First-principles data

ordered CoIrGe0.5Si1.5 (Pm, #6) by DFT-PBEsol => D_calc 10.66 g/cm³, avg. NN distance r_NN 2.322 angstrom, lattice constant a 5.504 angstrom, b 3.017 angstrom, length of lattice vector c 6.182 angstrom, lattice parameter β (conventional cell) 90.03 degrees
Y2Sc3In2N7 (R3m, #160), -0.5% biaxial strain in the (0001) plane by DFT-PBEsol => conduction-band effective mass 0.42 m_e
Pb2SeTe (Pm) by DFT (r2SCAN) => lattice constant a 7.787 angstrom, b 4.494 angstrom, length of lattice vector c 11.08 angstrom, D_calc 7.976 g/cm³, avg. NN distance r_NN 3.095 angstrom, lattice parameter β (conventional cell) 90.04 degrees
Ru3Ir (Pmm2, #25), -1.5% biaxial strain in the (010) plane by LAK => computed E_g 0.00 eV
rock-salt VN (Fm-3m) by GFN1-xTB (tight binding) => Hill shear modulus 46.44 GPa, polycrystalline Young's modulus (Hill) 126.9 GPa, second-order elastic constant C11 209.0 GPa, second-order elastic constant C12 133.2 GPa, second-order elastic constant C44 53.21 GPa, VRH Poisson's ratio 0.366 [observed: shear modulus = 159 GPa (isotropic average), Young's modulus = 380 GPa (cubic, 298 K); VN (Fm-3m): C12 = 135 GPa (film, line-focus acoustic microscopy), Poisson's ratio = 0.256 (film, VRH average of measured elastic constants); VN (cubic, Fm-3m): C11 = 530 GPa (epitaxial single-crystal film on MgO(001), 1.2 um thick, SAW velocity directional variation), C44 = 138 GPa (epitaxial single-crystal film on MgO(001), 1.2 um thick, SAW velocity directional variation)]
CdZnS2 (R3m), -1.5% biaxial strain in the (10-10) plane, other dimensions held by PET-OMat-S (machine-learned potential) => softest optical mode frequency at q = 0 (negative if unstable) 51.12 cm⁻¹
Sr4HfMn3O12 (Cmmm) by PBE+U => lattice constant a 7.833 angstrom, b 15.65 angstrom, length of lattice vector c 4.016 angstrom
SnV4Ge5 (Imm2) by vdW-DF-cx (remark: doubtful: it includes the strain energy of another functional's geometry) => formation energy 0.16 eV per atom
zinc-blende GaN (F-43m, #216), at 4 GPa by HSE06@PBE => computed E_g 3.18 eV [observed: GaN (cubic, F-43m) at ambient pressure: band gap = 3.23 eV (300 K)]
ordered In0.8Ga0.2P0.6Sb0.4 (R3m, #160), -4.5% biaxial strain in the (11-20) plane by DFT-PBEsol => computed E_g 0.00 eV
CoNi2Al3 (P2/m, #10) by DFT-PBEsol => D_calc 6.146 g/cm³, avg. NN distance r_NN 2.453 angstrom, lattice constant a 4.937 angstrom, b 4.040 angstrom, length of lattice vector c 6.971 angstrom, lattice parameter β (conventional cell) 90.40 degrees
ScTaO4 (Cmc21, #36), +1.2% uniaxial strain along [100] by MACE-MPA-0+D3(BJ) (machine-learned potential) => mean atomic volume 12.8 Å³ per atom
Si2GeO6 (C2) by SevenNet-0 (machine-learned potential) => mean atomic volume 13.7 Å³ per atom
wurtzite CdSe (P63mc), at 6 GPa by DFT (LDA) => conduction-band effective mass 0.06 m_e [observed: CdSe (P63mc) at ambient pressure: electron mass = 0.13 m_e (at Γ)]
Pb3ZrHf2O9 (Cmmm, #65) by DFT (r2SCAN) => formation energy -2.79 eV per atom
Te (Pm-3m, #221) by PET-OMAD-S (machine-learned potential) => Hill shear modulus 6.22 GPa, polycrystalline Young's modulus (Hill) 17.91 GPa, second-order elastic constant C11 79.95 GPa, second-order elastic constant C12 34.92 GPa, second-order elastic constant C44 1.56 GPa [observed: Te (P3121): Young's modulus = 41 GPa; Te (trigonal, P3121): shear modulus = 16 GPa]
ordered InP0.5Sb0.5 (R3m, #160), +2% biaxial strain in the (0001) plane, other dimensions held by DFT-PBE (remark: doubtful) => energy relative to the unstrained structure 7.890 meV per atom
alpha-PbO2-type SnO2 (Pbcn, #60) by PBEsol+U => computed E_g 0.76 eV [observed: SnO2 (Pbcn): band gap = 3.74 eV (film, optical transmission)]
WVO4 (Pnc2) by DFT-PBEsol => mean atomic volume 10.4 Å³ per atom
AgBiSeTe (R3m, #160), +2.4% biaxial strain in the (11-20) plane, other dimensions held by DFT-PBEsol => computed minimum direct energy gap 0.891 eV
Na4BaN2 (I41/amd, #141), at 4 GPa by DFT-PBE => mean atomic volume 20.2 Å³ per atom
Cu5NiSn2 (Pmm2, #25), -1.6% uniaxial strain along [010] by DFT (r2SCAN) => near-Fermi-level density of states (DOS, window half-width ≈ 0.2 eV) 0.330 states/eV per atom
Ba2SrTi3O9 (P4mm), +1.5% biaxial strain in the (100) plane by AM05 => computed E_g 1.74 eV
PtCo5Al2 (R-3m, #166) by DFT-PBE => computed E_g 0.00 eV